DFT results

At the r²SCAN level, BeZnSe2 (space group Pna21) (at 6 GPa) shows an ε_s of 8.0.
According to PET-MAD-S 1.6 (machine-learned potential), Pb2BiInS5 (space group Cmc21) (remark: doubtful: it relaxed to a cell whose proportions differ from the given one's by over 8%) has a K_0 of 26 GPa.
According to GGA-PBEsol, HfNI (space group P4/nmm) (on the lattice of ThNI) has a calculated smallest valence-to-conduction band gap at the same k-point of 0.962 eV.
According to GGA-PBEsol, Pb4CdSTe4 (space group R-3m) has a volume per atom of 30.4 Å3/atom.
At the GGA-PBEsol level, monoclinic Li2HgSiSSe3 (space group Cm) shows a ΔH_f of -0.76 eV/atom.
At the HSEsol level, trigonal AuCuCoSn (space group P3m1) (external pressure of 5 GPa) shows an electronic DOS in a window of about ±0.2 eV centered on the Fermi energy of 0.270 states/eV per atom and a Fermi velocity averaged over the Fermi surface of 6.528 10⁵ m/s.
When unstrained Ge2N2O (Cmc21) is measured, the volume is 13.68 Å³/atom (diffraction). At the BLYP level, orthorhombic Ge2N2O (space group Cmc2_1) ([010] axis strained uniaxially by +1%) shows a volume per atom of 14.9 Å3/atom.
At the revTPSS level, VB2 (space group R-3m) shows an electronic DOS in a window of about ±0.2 eV centered on the Fermi energy of 0.192 states/eV per atom.
At the GGA-PBEsol level, Cu2CdGeS2Se2 (space group C2) shows a lowest optical phonon frequency at Γ (imaginary shown as negative) of 51.14 cm^-1.
At the r²SCAN level, rhombohedral perovskite LaCuO3 (remark: without LO-TO splitting) shows a highest Γ-point phonon frequency of 592 cm^-1.
At the GGA-PBEsol level, rhombohedral ordered Cd0.8Mg0.2S (space group R3m) shows a ΔH_f of -0.80 eV/atom.
In the lab, unstrained CoPt (phase not stated) shows a band gap of 0 eV (metallic, no gap). At the HSE level, L10 CoPt ([110] axis strained uniaxially by -2.4%) shows a calculated E_gap of 0.00 eV.
Measurements on AlPO4 (phase not stated) find an optical gap of 8.1 eV. At the TASK level, beta-cristobalite AlPO4 shows a calculated E_gap of 8.44 eV.
At the LAK level, rhombohedral LuAuTe2 (space group R-3m) shows a hole eff. mass (directional harmonic avg.) of 0.311 m0.
At the HSE level, CaNiZn (space group Imma) shows an electronic DOS in a window of about ±0.2 eV centered on the Fermi energy of 0.480 states/eV per atom.
As measured, SiO2 (P42/mnm) has a volume of 7.77 Å³/atom (diffraction). At the GGA-PBEsol level, stishovite (SiO2) (space group P4_2/mnm) shows a volume per atom of 7.9 Å3/atom.
According to PET-OMat-S (machine-learned potential), orthorhombic Tl2H2I3Br (space group Fmm2) has a ΔH_f of -0.50 eV/atom.
According to GGA-PBEsol, tetragonal In2AlNAs2 (space group I-4m2) (-0.5% (001) biaxial strain) has an elastic strain energy of 0.379 meV atom⁻¹ and a direction-averaged in-plane stress σ_ip (positive for tension) of -0.526 GPa.
According to r²SCAN, monoclinic ordered Mg0.4Zn0.2Cd0.4S0.4Te0.6 (space group Cm) has a density ρ of 4.544 g/cm3, an average distance from each atom to its closest neighbor of 2.563 Å, a lattice parameter a of 22.85 Å, a b lattice parameter of 4.322 Å, a unit-cell edge length c of 6.015 Å and a β (conventional cell) of 104.9 degrees.
At the r²SCAN level, Ag2Zn3Al3 (space group R32) shows a ΔH_f of 0.01 eV/atom.
At the HSE level, tetragonal Ti3Ag4 (space group I4/mmm) shows a ΔH_f of 0.03 eV/atom.
At the HSE06+BSE level, rhombohedral LuSbO3 (space group R3m) (remark: doubtful) shows a binding energy E_bind of the lowest momentum-direct exciton of 0.513 eV, a lowest bright exciton energy of 4.406 eV and an index of refraction n at a wavelength of 589 nm accounting for electron-hole attraction of 2.143.
According to HSE, tetragonal CdHg2SnTe4 (space group I-4) has a volume per atom of 38.1 Å3/atom.
According to GGA-PBEsol, orthorhombic ordered In0.25Al0.75P0.75Sb0.25 (space group Amm2) has a K_0 of 69 GPa.
At the HSE03 level, tetragonal Ag2CuRu (space group P4mm) shows a calculated E_gap of 0.00 eV.
Measurements on ZnS (8-layer polytype, P63mc) find a volume of 19.71 Å³/atom (diffraction). According to Stillinger-Weber (force field), ZnS (space group R3m) has a volume per atom of 19.7 Å3/atom.
According to BEEF-vdW, tetragonal ordered In0.5Al0.25Ga0.25Se (space group I-42m) has a volume per atom of 27.6 Å3/atom.
At the AM05 level, tetragonal SnSi2 (space group I4_1/amd) shows a volume per atom of 24.5 Å3/atom.
According to TM, hexagonal Y3NiLi2Al3 (space group P-62m) (lattice parameters set to Y3NiZn2Al3 values) (remark: doubtful: a missing or small moment may come from starting with too little spin, or none) has an electronic DOS in a window of about ±0.2 eV centered on the Fermi energy of 0.939 states/eV per atom.
According to LAK, Ta2WN3 (space group Amm2) (remark: doubtful: it includes the strain energy of another functional's geometry) has a ΔH_f of -0.82 eV/atom.
At the HSE level, orthorhombic CSi3 (space group Cmcm) shows a calculated E_gap of 0.00 eV.
At the DD-r²SCANH level, monoclinic AgAlSTe (space group Cc) shows a calculated E_gap of 2.79 eV.